compound & space group & system & theory & average volume per atom [A^3/atom] & expt. \\
\hline
KCd4P3 & R-3m & - & DFT (LDA) & 23 & volume = 24.20 Å³/atom (200 K, diffraction) \\
K₈LiAlP₄ & C2/m & +1.5% biaxial strain in the (010) plane & SevenNet-l3i5 (machine-learned potential) & 38 & - \\
TaRuO₄ & Cmmm & - & PET-OMat-S (machine-learned potential) & 11 & - \\
Bi2ScAlO6 & P4/mmm & - & DFT-r2SCAN & 12 & - \\